Computed values

Within DFT-LDA, Co2HfSi2 (space group I4/mmm) (+2.4% uniaxial strain along [001]) is found to have a N(E) within ~0.2 eV of EF of 0.454 states/eV per atom, an E_strained − E_unstrained of 5.890 meV per atom and a uniaxial stress (+ tensile, − compressive) of 6.593 GPa.
Within DFT (PBE), CoMoNiSi6 (space group I4mm) (ε_biax = +3% in the (001) plane, all other strains zero) is found to have a N(E) within ~0.2 eV of EF of 0.369 states/eV per atom, an E_strained − E_unstrained of 24.14 meV per atom and a mean biaxial stress (tension positive) of 8.669 GPa.
Cu2MgS4Si (space group Pmn21) was studied in DFT-LDA, where its calculated VBM–CBM gap equals 1.83 eV. Experiment gives it an optical gap of 3.2 eV (at an unstated temperature, by diffuse reflectance).
Within DFT (PBEsol), Sb4Sn3 (space group P63/m) is found to have a C44 of 13.08 GPa.
Within DFT (PBEsol), FeO4S (space group Cmcm) is found to have a magnetization M of 0.67 μB/atom.
Within DFT-LDA, 1T-HfSe2 is found to have a calculated VBM–CBM gap of 0.25 eV. Experimentally, it has a band gap of 1.13 eV (1T octahedral layered).
Within MACE-MPA-0 (machine-learned potential), ordered CdS0.5Te0.5 (space group P3m1) is found to have a mean atomic volume of 31.5 Å^3/atom.
Within DFT-LDA, BaFLiTe (space group P4/nmm) is found to have an electron effective mass of 0.48 mₑ.
Within LAK, AsNbO6Pb2 (space group Pmm2) (remark: doubtful: it includes the strain energy of another functional's geometry) is found to have an E_form of -1.83 eV/atom.
Co2Ge4NiPd (space group Pm) (+2% strain applied along the [010] axis) was studied in DFT (PBEsol), where its maximum first-shell Ni–neighbour separation r_max equals 2.895 angstrom and its average transverse strain equals -0.769 %.
Within r2SCAN meta-GGA, BiPb3Rb2 (space group R-3m) is found to have an E_form of -0.31 eV/atom.
Within DFT (PBE), ordered Hf0.25Ti0.75O2 (space group Cm) (under biaxial strain of -1.5% in the (100) plane) is found to have an a-axis lattice constant of 12.66 angstrom, a lattice parameter b of 3.769 angstrom, a cell length c of 6.618 angstrom, a mass per unit volume of 4.924 g/cm³, a mean nearest-neighbour distance of 1.874 angstrom and a minimum first-shell distance around Hf of 1.941 angstrom.
Within EAM (force field), Cu2Mg (space group Fd-3m) (at 20 GPa) is found to have a lowest zone-centre optic mode frequency (negative when imaginary) of 107.0 1/cm.
Within r2SCAN meta-GGA, Fe (space group Fm-3m) is found to have a density of states at the Fermi level of 0.764 states/eV per atom, an average vF of 4.651 10⁵ m/s and an electron spin polarization in an energy window around EF of -65.77 %.
wurtzite SeZn (space group P63mc) (+0.8% strain applied along the [0001] axis) was studied in MACE-MPA-0 (machine-learned potential), where its mean atomic volume equals 23.9 Å^3/atom. As measured, unstrained SeZn (P63mc) has a volume of 22.39 Å³/atom (diffraction).
Within SCAN, GeSn3C4 (space group R3m) is found to have a N(E) within ~0.2 eV of EF of 0.164 states/eV per atom.
Within DFT (PBEsol), Al2Cu (space group I4/mmm) is found to have a mass per unit volume of 4.556 g/cm³, a mean nearest-neighbour distance of 2.607 angstrom, an a-axis lattice constant of 2.762 angstrom, a cell length c of 11.22 angstrom and a mean Cu-site bond distance (CN = 14) of 2.834 angstrom. When Al2Cu (I4/mmm) is measured, a = 4.04, c = 5.8 Å (θ'). When Al2Cu (θ, I4/mcm) is measured, the density is 4.36 g/cm³.
Ni2PdRu2Si10 (space group R3m) was studied in PET-OMat-S (machine-learned potential), where its lowest zone-centre optic mode frequency (negative when imaginary) equals 41.40 1/cm.
Within DFT (PBEsol), NaCl-type SSn is found to have a mass per unit volume of 5.306 g/cm³, a mean nearest-neighbour distance of 2.868 angstrom, an a-axis lattice constant of 5.736 angstrom and a mean S-site bond distance (CN = 6) of 2.868 angstrom. When it is measured, a = 5.8 Å (diffraction). When SSn (herzenbergite, GeS type, Pnma) is measured, the density is 5.197 g/cm³ (298 K, X-ray diffraction).
Within PW91, Cd3Ge (space group Fm-3m) is found to have a calculated VBM–CBM gap of 0.00 eV.
Within PET-OMAD-S (machine-learned potential), N7Nb2Ta2Zr3 (space group R3m) (remark: without LO-TO splitting) is found to have a highest-frequency Γ mode without LO–TO splitting of 601 1/cm.
Within PBE+D3(BJ), BiI2S2Sb (space group Pmn21) (remark: without LO-TO splitting) is found to have a highest-frequency Γ mode without LO–TO splitting of 309 1/cm.
Pb3Sr (space group Pm-3m) (under biaxial strain of -3% in the (001) plane) was studied in DFT-LDA (remark: doubtful), where its N(E) within ~0.2 eV of EF equals 0.446 states/eV per atom and its average vF equals 5.068 10⁵ m/s.
Within DFT (PBEsol), ordered Hf0.5Zr0.5CO4 (space group I-4m2) (at 3 GPa) (remark: doubtful: the k-points may have missed a band edge, or a crossing of bands) is found to have a hole effective mass mh* harmonically averaged over directions of 2.130 mₑ.